Calculated properties

Ruddlesden–Popper Cs2PbCl2I2
functional: PET-OMAD-S (machine-learned potential)
ΔEf: -1.51 eV/atom

Sc2B2AlN5 in R3m
functional: HISS
theoretical Eg (direct): 3.193 eV

AuIrO2 in P63/mmc
functional: hybrid DFT (HSE06)
theoretical Eg: 2.04 eV

Cd5S4Se in R3m, at 4 GPa
functional: DFT (r2SCAN)
remark: without LO-TO splitting
maximum zone-center phonon frequency (no LO-TO splitting): 318 cm-1

RbKPtH2 in R3m
functional: DFT-LDA
remark: without LO-TO splitting
maximum zone-center phonon frequency (no LO-TO splitting): 2075 cm-1

HfNbCSi in Pmn21
functional: DFT (PBEsol)
bulk elastic modulus: 151 GPa

WSSe in C2/m
functional: GFN1-xTB (tight binding)
remark: without LO-TO splitting
maximum zone-center phonon frequency (no LO-TO splitting): 386 cm-1
experimental value: WSSe (Janus 2H-type monolayer, P3m1): highest zone-centre phonon 423 cm⁻¹ (monolayer, 10 K, Raman)

SrNb2O6 in C2/m
functional: DFT (PBEsol)
remark: doubtful
hole effective mass (harmonic mean over directions): 1.253 m_0

Ba3MgO4 in Pmmm
functional: mBEEF
ΔEf: -2.55 eV/atom

WC-type ZrTe
functional: HISS
atomic volume: 23.6 Å³ per atom
experimental value: volume 23.63 Å³/atom (diffraction)

HfTiMnAu in P4mm
functional: PET-OMat-S (machine-learned potential)
arithmetic mean of the Voigt and Reuss shear moduli: 40.81 GPa
Young's modulus (Voigt–Reuss–Hill average): 112.1 GPa
second-order elastic constant C11: 236.1 GPa
second-order elastic constant C12: 80.35 GPa
second-order elastic constant C13: 125.9 GPa
second-order elastic constant C33: 197.3 GPa

Na2RaSnSe4 in I-42m
functional: mBEEF
ΔEf: -1.25 eV/atom

BaAgSO in Pmmm
functional: hybrid DFT (HSE06)
atomic volume: 22.1 Å³ per atom

KTlSr2Br6 in R3
functional: DFT-LDA
ΔEf: -2.03 eV/atom

rhombohedral Al4C3 in R-3m, -2% biaxial strain in the (10-10) plane
functional: PET-OMAD-S (machine-learned potential)
atomic volume: 11.2 Å³ per atom
experimental value: unstrained Al4C3 (R-3m): volume 11.42 Å³/atom (diffraction)

HfTi4Mn in C2/m, under biaxial strain of -2.4% in the (001) plane
functional: DFT (PBEsol)
N(E) within ~0.2 eV of EF: 0.866 states/eV per atom
ΔE vs. the undeformed cell: 15.70 meV atom⁻¹
mean biaxial stress (tension positive): -6.566 GPa

BiAsSeTe2 in R-3m
functional: r2SCAN+rVV10
lowest Γ-point phonon frequency excluding acoustic modes (imaginary reported as negative): 14.77 cm-1

Mg4ZnO5 in R-3m, at 3 GPa
functional: DFT (PBEsol)
atomic volume: 9.3 Å³ per atom

K2AuAgS2 in C2/m
functional: r2SCAN+D3(BJ)
me*: 0.43 m_0

SrZnO2 in Cmcm
functional: WC
theoretical Eg: 2.03 eV
experimental value: SrZnO2 (Pnma): band gap 3.95 eV (nanostructure, optical absorption edge)

Be2GeSiP4 in I-4
functional: DFT (r2SCAN)
hole effective mass (harmonic mean over directions): 0.284 m_0

InGaAl2Sb4 in P-42m
functional: DFT (PBEsol)
ΔEf: -0.10 eV/atom

Lu2NiZn in Amm2
functional: MS-B86bl
atomic volume: 19.9 Å³ per atom

Ag2SiSTe2 in Cmc21
functional: DFT (r2SCAN)
hole effective mass (harmonic mean over directions): 0.693 m_0